Calculated properties

When ordered Hf0.5Zr0.5SSe in P-3m1 is calculated with MACE-MPA-0+D3(BJ) (machine-learned potential) (remark: without LO-TO splitting), the highest Γ-point phonon frequency is 314 cm^-1.
When tetragonal PbTiO3 in P4mm (+1.6% uniaxial strain along [001]) is calculated with DFT-PBE (remark: without LO-TO splitting), the highest Γ-point phonon frequency is 754 cm^-1. As measured, unstrained PbTiO3 (tetragonal perovskite, P4mm) has a highest zone-centre phonon of 626.8 cm⁻¹ (ceramic, 300 K, unpolarised Raman).
When ordered GaAs0.875P0.125 in P3m1 (biaxially strained by -0.8% in the (0001) plane) is calculated with PET-MAD-S 1.6+D3(BJ) (machine-learned potential) (remark: without LO-TO splitting), the highest Γ-point phonon frequency is 364 cm^-1.
When SrZrO3 in R3m (on the lattice of SrTiO3) is calculated with DFT-PBE (remark: without LO-TO splitting), the highest Γ-point phonon frequency is 782 cm^-1.
We ran DFT-PBEsol on ordered Sn0.5Ge0.5Te in Pm (remark: without LO-TO splitting) and found that its highest Γ-point phonon frequency is 123 cm^-1.
We ran PET-MAD-S 1.6 (machine-learned potential) on W2MoN3 in P3m1 (remark: without LO-TO splitting) and found that its highest Γ-point phonon frequency is 728 cm^-1.
We ran PET-MAD-S 1.6 (machine-learned potential) on a freestanding sheet of InS (indium monosulfide) (keeping the InSe lattice) (remark: without LO-TO splitting) and found that its highest Γ-point phonon frequency is 266 cm^-1.
We ran r²SCAN+D4 on rock-salt sodium bromide in Fm-3m (remark: without LO-TO splitting) and found that its highest Γ-point phonon frequency is 135 cm^-1. Measurements on NaBr (Fm-3m) find a highest zone-centre phonon of 135 cm⁻¹ (film, far-infrared transmission).
When WMoS2Se2 in P-6m2 (+3% biaxial strain in the (0001) plane, other dimensions held) is calculated with PBE+D3(BJ) (remark: without LO-TO splitting), the highest Γ-point phonon frequency is 438 cm^-1.
When 2H-tungsten diselenide (biaxially strained by -1% in the (0001) plane) is calculated with optB88-vdW (remark: without LO-TO splitting), the highest Γ-point phonon frequency is 298 cm^-1. Experiment gives unstrained WSe2 (P63/mmc) a highest zone-centre phonon of 310 cm⁻¹ (resonant Raman scattering).
When a freestanding sheet of HfNI (hafnium nitride iodide) (+1% in-plane biaxial strain) is calculated with PET-OMat-S+D3(BJ) (machine-learned potential) (remark: without LO-TO splitting), the highest Γ-point phonon frequency is 655 cm^-1.
We ran DFT-PBE on ordered Sn0.125Ge0.875 in P-43m (remark: without LO-TO splitting) and found that its highest Γ-point phonon frequency is 254 cm^-1. As measured, Sn0.125Ge0.875 (alloy, diamond cubic, biaxially strained, Fd-3m) has a highest zone-centre phonon of 291.1 cm⁻¹ (film, 300 K, Raman spectroscopy).
We ran PET-OMat-S (machine-learned potential) on ScNbGe2 in Amm2 (remark: without LO-TO splitting) and found that its highest Γ-point phonon frequency is 274 cm^-1.
When LaBiSc2O6 in P-3m1 is calculated with MACE-MPA-0 (machine-learned potential) (remark: without LO-TO splitting), the highest Γ-point phonon frequency is 620 cm^-1.
When TaPbS2 in P63/mmc is calculated with DFT-PBEsol (remark: without LO-TO splitting), the highest Γ-point phonon frequency is 397 cm^-1.
We ran MACE-MPA-0 (machine-learned potential) on MoN (molybdenum mononitride) in P63/mmc (remark: without LO-TO splitting) and found that its highest Γ-point phonon frequency is 622 cm^-1.
We ran DFT-PBE on rock-salt titanium nitride (biaxially strained by +3% in the (001) plane) (remark: without LO-TO splitting) and found that its highest Γ-point phonon frequency is 531 cm^-1.
When ordered Ge0.5Sn0.5O2 in Cmmm is calculated with DFT-PBEsol (remark: without LO-TO splitting), the highest Γ-point phonon frequency is 773 cm^-1.
When zinc-blende Sn0.5Ge0.5 is calculated with MS2 (remark: without LO-TO splitting), the highest Γ-point phonon frequency is 238 cm^-1.
We ran MACE-MPA-0 (machine-learned potential) on CaAl2PbO6 in P4/mmm (remark: without LO-TO splitting) and found that its highest Γ-point phonon frequency is 604 cm^-1.
When TiCu in P-6m2 (biaxially strained by -2.4% in the (0001) plane) is calculated with DFT-PBEsol (remark: without LO-TO splitting), the highest Γ-point phonon frequency is 255 cm^-1.
When ordered Ga0.25Al0.75N in Pm (biaxially strained by +2% in the (010) plane) is calculated with DFT-PBEsol (remark: without LO-TO splitting), the highest Γ-point phonon frequency is 703 cm^-1.
We ran GFN1-xTB (tight binding) on ordered Si0.5Ge0.5 in P3m1 (biaxially strained by +2% in the (10-10) plane) (remark: without LO-TO splitting) and found that its highest Γ-point phonon frequency is 419 cm^-1. Experimentally, Si0.5Ge0.5 (diamond-type random alloy, Fd-3m) has a highest zone-centre phonon of 490 cm⁻¹ (film, 300 K, Raman scattering).
When ordered Mg0.5Zn0.5O in P-4m2 (biaxially strained by -1% in the (001) plane) is calculated with DFT (LDA) (remark: without LO-TO splitting), the highest Γ-point phonon frequency is 561 cm^-1.
We ran rigid-ion Morse (force field) on wurtzite MgO in P63mc (+2% biaxial strain in the (10-10) plane) (remark: without LO-TO splitting) and found that its highest Γ-point phonon frequency is 606 cm^-1. Measurements on unstrained MgO (rocksalt, Fm-3m) find a highest zone-centre phonon of 396 cm⁻¹ (single crystal, 300 K, infrared spectroscopic ellipsometry).
When SnSi2Ge3 in Imm2 is calculated with DFT-PBEsol (remark: without LO-TO splitting), the highest Γ-point phonon frequency is 397 cm^-1.
When HfZrO3S in Pmm2 is calculated with MACE-MPA-0+D3(BJ) (machine-learned potential) (remark: without LO-TO splitting), the highest Γ-point phonon frequency is 594 cm^-1.
We ran DFT-PBEsol on Sr2BiTaO6 in R-3 (remark: without LO-TO splitting) and found that its highest Γ-point phonon frequency is 756 cm^-1.
We ran SevenNet-l3i5 (machine-learned potential) on a freestanding sheet of SnO (tin monoxide) (remark: without LO-TO splitting) and found that its highest Γ-point phonon frequency is 402 cm^-1.
When ordered HgSe0.5Te0.5 in R3m is calculated with Stillinger-Weber (force field) (remark: without LO-TO splitting), the highest Γ-point phonon frequency is 206 cm^-1.
We ran DFT-PBEsol on wurtzite GaP in P63mc (+1.5% biaxial strain in the (0001) plane, other dimensions held) (remark: without LO-TO splitting) and found that its highest Γ-point phonon frequency is 357 cm^-1. In experiments on unstrained GaP (zinc blende, F-43m), the highest zone-centre phonon is 367.3 cm⁻¹ (300 K, Raman scattering).
When NaBiGe2P4 in I-4 is calculated with PET-OMat-S (machine-learned potential) (remark: without LO-TO splitting), the highest Γ-point phonon frequency is 367 cm^-1.